DFT results

platinum manganese (MnPt) (space group P4/mmm)
functional: DFT-r2SCAN
maximum on-site magnetic moment: 4.05 μB
net magnetization: 0.00 T
absolute value of the spin polarization at EF: 0.00 %
FM stabilisation energy against the most favourable competing order: -182 meV per magnetic atom
lab value: ordered moment = 4.3 μB (powder, for Mn, 295 K, neutron diffraction)